{"compound": "orthorhombic TiVCo", "space_group": "#63", "method": "DFT (r2SCAN)", "volume [Å³ per atom]": 13.3}
{"compound": "rhombohedral Am7O12", "space_group": "#148", "method": "DFT (r2SCAN)", "volume [Å³ per atom]": 14.9}
{"compound": "orthorhombic aluminium orthoborate", "space_group": "#62", "method": "DFT (r2SCAN)", "volume [Å³ per atom]": 8.2, "measured": "AlBO3 (R-3c): volume = 7.91 Å³/atom (diffraction)"}
{"compound": "cubic Sc12Ni6P", "space_group": "#204", "method": "DFT (r2SCAN)", "volume [Å³ per atom]": 18.6}